DFT results

* TaNbCN (Pmm2), O substituting for N, 25% O: r2SCAN lattice constant a 2.879 Å, length of lattice vector b 3.006 Å, unit cell dimension c 5.165 Å, avg. dopant–NN distance (6 neighbors) 2.283 Å, change in cell volume per atom 0.119 %
* VGe₂Sb(112̄0) (R3m, No. 160), 3.6 Å slab: PBE electron affinity (EA) 4.40 eV
* 1T-CrTe2 (P-3m1), sheet, 3 layers: PBEsol WF 5.23 eV
* nickel germanide, thin (001)-oriented layer, around 12 angstroms thick, outermost germanium swapped out for silicon: PBEsol WF 4.39 eV
* tetragonal hafnium oxide: PBEsol average volume per atom 10.9 Å³/atom; vs experiment: HfO2 (P21/c): volume = 11.53 Å³/atom (diffraction)
* ScGe2SbTe5 (P3m1), neutral Sc-on-Sb antisite, 36-atom cell: rev-vdW-DF2 average outward displacement of the defect's nearest neighbors -0.144 Å, maximum host-atom displacement Δr_max 0.265 Å
* K₂PdC₂ (P3̄m1, No. 164), neutral C interstitial (Cᵢ), 30-atom supercell, referenced to the pure elements: r2SCAN (remark: doubtful) energy of formation 3.21 eV
* Si₄GeC₃ (P4̄3m, No. 215), neutral Ge interstitial (Geᵢ), 32-atom supercell, referenced to the pure elements: PET-OMAD-S (machine-learned potential) energy of formation 3.19 eV
* anti-rutile dititanium nitride: PBE average volume per atom 12.4 Å³/atom; vs experiment: volume = 12.37 Å³/atom (diffraction)
* Pt₂Ga₃(0001) (P3̄m1, No. 164), 15.8 Å slab: PBE (remark: doubtful) DOS near EF (about ±0.2 eV) 0.218 states/eV per atom
* MoMn(100) (Cmmm, No. 65), 6.2 Å slab: PBE DOS near EF (about ±0.2 eV) 1.266 states/eV per atom, spin polarization near EF -18.93 %, highest spin moment of any atom 3.609 Bohr magnetons
* HgZnO2 (P3m1), (11-20) surface, 5.0 Å film: PBEsol VBM depth below vacuum 6.13 eV
* SnPtSSe3 (P3m1), neutral S interstitial, 24-atom cell: PBE+D3(BJ) maximum host-atom displacement Δr_max 0.462 Å
* ordered ZnS₀.₂₅Se₀.₂₅Te₀.₅ (Cm, No. 8): PBE lowest optical-branch frequency at the BZ center (negative for an imaginary mode) 46.53 1/cm
* TiGeSi (C2/c), (100) surface, 4.2 Å film: PBEsol surface formation energy 1.64 J/m2
* Y₂CO(101̄0) (R3̄m, No. 166), 5.0 Å slab: MACE-MPA-0 (machine-learned potential) surface formation energy 1.57 J/m2